Compound; Symmetry; System; experiment; Functional; V/N [Å^3/atom]
KNa2Au3As2; R-3m; -; -; GGA-PBEsol; 23
InGa2BP4; R3m; -; -; HSE; 19
ordered Sn0.5Ge0.5; P3m1; -; -; MACE-MPA-0 (machine-learned potential); 29
Ti2W; I4/mmm; +3% biaxial strain in the (001) plane; -; r2SCAN+SOC; 17
CsLi2P; R-3m; -; -; GGA-PBEsol; 25
NaCd2GaO4; I-42m; -; -; MACE-MPA-0 (machine-learned potential); 15
NiAs-type ScTe; -; (11-20) in-plane biaxial strain of +1%; -; DFT-LDA; 24
Hf3C2N; I4/mmm; -; -; MS-PBEl; 12
AgCd2GaSe2S2; Fmm2; -; -; DFT-LDA; 24
FePtCoNi5; P4/mmm; -; -; GGA-PBEsol; 11
RuNi3; I4/mmm; -; -; r²SCAN; 11
Ag2Cu2Sn; I4mm; -; -; MACE-MPA-0 (machine-learned potential); 17
Cd4Hg3S6Se; R3m; at 2 GPa; -; Stillinger-Weber (force field); 25
Nb4S3Se5; P3m1; -2.4% uniaxial strain along [1-100]; -; rVV10; 22
RbLi2BN2; I4/mmm; -; -; optB88-vdW; 13
NbWSiC3; P3m1; (10-10) in-plane biaxial strain of +0.8%; -; r2SCAN+SOC; 13
Cs2Ag2ZnHgSe4; C222; -; -; r2SCAN+D3(BJ)-ATM; 28
alpha-NaBH4; F-43m; -; -; SevenNet-0+D3(BJ) (machine-learned potential); 9
ordered Sn0.125Ge0.25Si0.625; Pmm2; -; -; GGA-PBEsol; 22
ordered Sn0.4Ge0.6Se0.2Te0.8; R3m; -; -; rVV10; 30
Pt6AgSb; Fm-3m; -; -; SG4; 16
ordered Zr2Si0.75Ge0.25; P422; -; -; GGA-PBEsol; 19
ZrCu2Ga; Fm-3m; -1.5% uniaxial deformation along [111]; -; GGA-PBEsol; 14
Al3NAs2; I-4m2; -1.5% uniaxial strain along [110]; -; mBEEF; 18
Hf3SeS4Te; P1; -; -; PET-OMat-S+D3(BJ) (machine-learned potential); 24
Li4RaSb2; R-3m; (0001) in-plane biaxial strain of -0.5%; -; r²SCAN; 26
TiIrPt; P63/mmc; -; -; PET-OMAD-S (machine-learned potential); 15
MgYCuP2; Cm; -; -; MS-PBEl; 19
ordered In0.4Al0.6As0.8Sb0.2; Cm; -; -; GGA-PBEsol; 26
LiScAlBiO6; R3; +3% uniaxial strain along [1-100]; -; AM05; 11
CaAuSb; Amm2; -; CaAuSb (P63/mmc): volume = 23.85 Å³/atom (diffraction); DFT-LDA; 24
RhAu2Zn4; I4/mmm; -; -; r²SCAN; 16